Calculated properties

BaBeSiO2F4 (space group P21/m)
functional: r2SCAN
ΔE<sub>f</sub>: -3.6 eV/atom

Ti<sub>7</sub>Sn<sub>16</sub>SeO<sub>48</sub> (space group Cmmm)
functional: HSE06
ΔE<sub>f</sub>: -2.0 eV/atom

Rb<sub>3</sub>SrIO<sub>6</sub> (space group C2/m)
functional: r2SCAN
ΔE<sub>f</sub>: -1.6 eV/atom

LiBe<sub>2</sub>InTe<sub>4</sub> (space group I-42m)
functional: r2SCAN+rVV10
ΔE<sub>f</sub>: -0.6 eV/atom

WMn3Si4 (space group R3)
functional: r2SCAN
ΔE<sub>f</sub>: -0.2 eV/atom

KAu<sub>3</sub>Hf<sub>2</sub>O<sub>6</sub> (space group C2/m)
functional: r2SCAN
ΔE<sub>f</sub>: -2.1 eV/atom

Mn<sub>3</sub>MoN<sub>4</sub> (space group Pmn2<sub>1</sub>)
functional: HSE06
ΔE<sub>f</sub>: -0.5 eV/atom

IrCuAl<sub>2</sub> (space group Fm-3m)
functional: r2SCAN+rVV10
ΔE<sub>f</sub>: -0.6 eV/atom

Ta4Nb3WSi16 (space group P222)
functional: r2SCAN
ΔE<sub>f</sub>: -0.4 eV/atom

NbW (space group Pm-3m)
functional: r2SCAN
ΔE<sub>f</sub>: 0.0 eV/atom

Ir<sub>4</sub>Hg<sub>2</sub>Al<sub>3</sub> (space group I4/mmm)
functional: r2SCAN
ΔE<sub>f</sub>: -0.6 eV/atom

In(SeO<sub>4</sub>)(OH) (space group P2<sub>1</sub>2<sub>1</sub>2<sub>1</sub>)
functional: HSE06+D3
ΔE<sub>f</sub>: -1.1 eV/atom

LaTiNbO<sub>6</sub> (space group Pna2<sub>1</sub>)
functional: r2SCANh
ΔE<sub>f</sub>: -3.4 eV/atom

Bi<sub>6</sub>CuHf<sub>6</sub>S<sub>19</sub>Cl<sub>5</sub> (space group P2<sub>1</sub>/m)
functional: r2SCAN+rVV10
ΔE<sub>f</sub>: -1.2 eV/atom

Zr<sub>36</sub>Cd<sub>18</sub>N<sub>19</sub> (space group P3m1)
functional: PBEsol
ΔE<sub>f</sub>: -1.1 eV/atom

CdZn<sub>3</sub>S<sub>4</sub> (space group R3m)
functional: r2SCAN+rVV10
ΔE<sub>f</sub>: -0.9 eV/atom

Cs<sub>2</sub>AgVTeS<sub>3</sub> (space group Cc)
functional: r2SCAN+rVV10
ΔE<sub>f</sub>: -1.1 eV/atom

HgCrO<sub>4</sub> (space group Pmn2<sub>1</sub>)
functional: r2SCAN
ΔE<sub>f</sub>: -1.3 eV/atom

CrHf2N4 (space group Pnma)
functional: r2SCAN
ΔE<sub>f</sub>: -1.3 eV/atom

BaO (space group P4/nmm)
functional: r2SCAN+rVV10
ΔE<sub>f</sub>: -2.7 eV/atom
experiment: BaO (Fm-3m): formation enthalpy -554 kJ/mol (298 K)

W<sub>4</sub>ReB<sub>2</sub>P (space group I4/mcm)
functional: r2SCAN
ΔE<sub>f</sub>: -0.2 eV/atom

NiCd4 (space group Im-3m)
functional: revTPSS
ΔE<sub>f</sub>: 0.1 eV/atom

AlB2-type NbB<sub>2</sub> (space group P6/mmm), non-spin-polarized
functional: r2SCAN
ΔE<sub>f</sub>: -0.8 eV/atom
experiment: NbB2 (P6/mmm): formation enthalpy -181 kJ/mol, or -0.625 eV/atom (298 K, direct synthesis calorimetry)

LiMg<sub>31</sub>O<sub>32</sub> (space group Pm-3m)
functional: r2SCAN
ΔE<sub>f</sub>: -2.9 eV/atom

Zr<sub>9</sub>SiTe<sub>15</sub> (space group P3m1)
functional: r2SCAN
ΔE<sub>f</sub>: -1.0 eV/atom

Ba<sub>31</sub>YO<sub>31</sub>N (space group C2/m)
functional: r2SCAN0
ΔE<sub>f</sub>: -2.7 eV/atom

Ba2CaMoO6 (space group Fm-3m)
functional: r2SCAN
ΔE<sub>f</sub>: -3.0 eV/atom

Sc<sub>5</sub>As<sub>4</sub>Te (space group Immm)
functional: r2SCAN
ΔE<sub>f</sub>: -1.6 eV/atom

InGaAs<sub>2</sub> (space group Pmn2<sub>1</sub>)
functional: r2SCAN+rVV10
ΔE<sub>f</sub>: -0.4 eV/atom

BeSn(BO3)2 (space group R-3)
functional: r2SCAN
ΔE<sub>f</sub>: -2.3 eV/atom

Ba<sub>5</sub>Bi<sub>2</sub>Te<sub>2</sub> (space group R3)
functional: r2SCAN+rVV10
ΔE<sub>f</sub>: -1.6 eV/atom

Na<sub>2</sub>Zn<sub>2</sub>O<sub>3</sub> (space group P4<sub>3</sub>2<sub>1</sub>2)
functional: r2SCAN
ΔE<sub>f</sub>: -1.6 eV/atom